We ran PET-OMat, harmonic, on a structure that the potential relaxed and DFT didn't on MgVBe2 (space group Pmm2) and found that its lowest optical phonon at Γ (negative if imaginary) by a learned potential is 22 cm⁻¹, its highest phonon at Γ without the LO shift by a learned potential is 781 cm⁻¹, its lowest phonon among the waves that double the cell (negative if imaginary) by a learned potential is -61 cm⁻¹, its most imaginary phonon (negative, or 0 if there is none) by a learned potential is -61 cm⁻¹ and its top of the phonon spectrum by a learned potential is 781 cm⁻¹.

We ran r²SCAN on tetragonal Cr7Ge (space group P-4m2) and found that its density is 6.91 g/cm³, its energy above competing phases is 22 meV/atom, its cohesive energy is 3.52 eV/atom and its states at Fermi level is 0.42 per eV per atom.

When Mn2CoGe (space group I-4m2) is calculated with r²SCAN, the gain of a spin spiral over the lowest collinear order is 10.9 meV per magnetic atom, the twist of the spin spiral is 250 ° per nm, the period of the spin spiral is 14 Å and the angle from collinear of the spiral's nearest spins that turn is 43 °.

When monoclinic Au2NbSbO6 (110) (space group C2/m) is calculated with r²SCAN, the ionization energy is 5.76 eV.

We ran r²SCAN on monoclinic MnOs2O6 (10-1) (space group C2/m) and found that its surface energy is 1.39 J/m2.

We ran r²SCAN on monoclinic ordered FeGa1.5Al2.5 (space group Cm) and found that its net magnetic moment is 0.00 μB/atom.

When cubic ZrW (space group Fd-3m) is calculated with r²SCAN, the volume is 18.4 Å³/atom.

We ran PET-OMat, harmonic, on a structure that the potential relaxed and DFT didn't on PtAlCrSe4 (space group P2/m) and found that its lowest optical phonon at Γ (negative if imaginary) by a learned potential is -4 cm⁻¹, its highest phonon at Γ without the LO shift by a learned potential is 384 cm⁻¹, its lowest phonon among the waves that double the cell (negative if imaginary) by a learned potential is -5 cm⁻¹ and its top of the phonon spectrum by a learned potential is 399 cm⁻¹.

We ran r²SCAN on B2O3 (space group Cc) and found that its volume is 7.3 Å³/atom. In the lab, B2O3 (P3121) shows a volume of 9.05 Å³/atom (diffraction).

When rhombohedral BaAg (space group R-3m) (no spin) is calculated with r²SCAN, the volume is 42.1 Å³/atom. Experimentally, BaAg (Pnma) has a volume of 35.86 Å³/atom (diffraction).

We ran r²SCAN on GaTi2SiN5 (space group P21/m) and found that its density is 4.62 g/cm³, its energy above competing phases is 115 meV/atom and its cohesive energy is 5.78 eV/atom.

We ran r²SCAN on monoclinic Ni4Si3B (010) (space group Pm) (no spin) and found that its surface energy is 1.76 J/m2.

We ran r2SCAN+rVV10 on tetragonal Hf7Ta7O12H10 (space group P-4m2) and found that its density is 12.26 g/cm³, its energy above competing phases is 75 meV/atom, its cohesive energy is 6.51 eV/atom and its states at Fermi level is 0.12 per eV per atom.

When wurtzite-derived BeCN2 is calculated with r²SCAN, the formation energy is -0.47 eV/atom.

We ran r2SCAN+U on hexagonal SrMnWO6 (space group P6_322) and found that its volume is 13.4 Å³/atom.

We ran r²SCAN on tetragonal RuAl2Si (space group I-4) and found that its density is 4.95 g/cm³, its energy above competing phases is 231 meV/atom, its cohesive energy is 4.88 eV/atom and its states at Fermi level is 0.34 per eV per atom.

We ran r2SCAN+U on triclinic HfTi3O5 (space group P1) and found that its density is 6.58 g/cm³ and its energy above competing phases is 142 meV/atom.

When triclinic Zr2AgSi (space group P-1) is calculated with r²SCAN, the density is 6.98 g/cm³, the energy above competing phases is 38 meV/atom, the cohesive energy is 5.31 eV/atom and the states at Fermi level is 0.45 per eV per atom.

When tetragonal Li13Mn4(PO4)3P4 (space group I-42m) is calculated with HSE06, the formation energy is -1.89 eV/atom.

When orthorhombic Na2Mg3Pb2 (space group Ibam) is calculated with r2SCAN with spin-orbit coupling, the band gap by r2SCAN with spin-orbit coupling is 0.00 eV.

When rhombohedral Mn3RuSi4 (space group R3) is calculated with r²SCAN, the density is 6.38 g/cm³, the energy above competing phases is 25 meV/atom, the cohesive energy is 4.75 eV/atom and the states at Fermi level is 0.29 per eV per atom.

We ran DD-RSH-CAM with spin-orbit coupling on Ba5(BO3)3Br (space group C2221) and found that its calculated band gap is 7.37 eV.

We ran PBEsol on Ca3CuNi2N3 (space group Cccm) and found that its shear modulus is 57 GPa and its Young's modulus is 145 GPa.

When tetragonal Zr2Ir3Pt3 (space group P4mm) is calculated with r²SCAN, the volume is 15.8 Å³/atom.